Simulation summary

When Ta₄V₅ (I4/mmm, no. 139) is calculated with SG4, the electronic DOS in a window of about ±0.2 eV centered on the Fermi energy is 1.533 states/eV per atom.
When Fe₆GaGe (P6̄m2, no. 187) ((0001) in-plane biaxial strain of -1%) is calculated with r²SCAN, the electronic DOS in a window of about ±0.2 eV centered on the Fermi energy is 0.548 states/eV per atom, the spin polarisation in the vicinity of the Fermi level is -25.12 %, the max. atomic spin moment m_s is 2.587 Bohr magnetons, the ΔE vs. the undeformed cell is 2.194 meV atom⁻¹ and the average in-plane stress (tensile positive) is -3.076 GPa.
We ran PBEsol+DMFT on Au₃NbTe₄ (P4̄2m, no. 111) and found that its largest persistent d-electron local moment in the paramagnet is 0.030 Bohr magnetons, its maximum instantaneous local moment of a d shell is 1.761 Bohr magnetons and its m*/m_band is 1.051.
We ran r²SCAN on Co2Ag2Cu (R3m) and found that its total magnetic moment per atom is 0.76 μ_B/atom.
When AsS₃Tl₃ (R3m, no. 160) ((0001) in-plane biaxial strain of +0.8%) is calculated with vdW-DF-cx, the ΔE vs. the undeformed cell is 0.401 meV atom⁻¹ and the average in-plane stress (tensile positive) is 0.297 GPa.
We ran LDA on Ni₄Ta₃ (I4/mmm, no. 139) (remark: doubtful: it includes the strain energy of another functional's geometry) and found that its formation energy is -0.29 eV/atom.
We ran GW (G0W0 from r²SCAN) on PdSe₃Si (C2/m, no. 12) and found that its calculated energy gap is 2.01 eV.
When Al₆CuMo₂Ni (Amm2, no. 38) is calculated with r²SCAN, the cell volume per atom is 14.0 Å^3/atom.
When PbU (I4₁/amd, no. 141) is calculated with GGA-PBEsol, the cell parameter a is 4.503 angstrom, the c is 10.05 angstrom, the theoretical density is 14.51 g/cm^3 and the mean NN distance is 3.184 angstrom. Experimentally, it has a = 4.579, c = 10.518 Å (diffraction) and a density of 13.27 g/cm³ (tetragonal, related to α-ThSi2, X-ray density, X-ray powder diffraction).
When NbMo2PtTe8 (P2/m) is calculated with rev-vdW-DF2+SOC, the electronic DOS in a window of about ±0.4 eV centered on the Fermi energy is 0.716 states/eV per atom.
We ran HSE on Br₅Hf₂O (I4/mmm, no. 139) and found that its electronic DOS in a window of about ±0.2 eV centered on the Fermi energy is 0.264 states/eV per atom.
We ran HSE on HfO₄Sn₂ (P4₂/mbc, no. 135) and found that its elastic stiffness coefficient c33 is 181.7 GPa, its elastic stiffness coefficient c44 is 25.91 GPa and its Voigt-Reuss-Hill Poisson ratio ν_VRH is 0.341.
When SeTeTi (P3m1, no. 156) is calculated with rev-vdW-DF2, the cell volume per atom is 24.3 Å^3/atom.
We ran LDA on LiO₆Pb₂Sc (R3, no. 146) (remark: doubtful: it includes the strain energy of another functional's geometry) and found that its formation energy is -2.05 eV/atom.
We ran r²SCAN on MgTi3N (Pm-3m) and found that its formation energy is -0.80 eV/atom.
When As₄BaCaMg₄ (Cmme, no. 67) is calculated with HSEsol, the calculated lowest direct band-gap energy E_dir is 1.225 eV.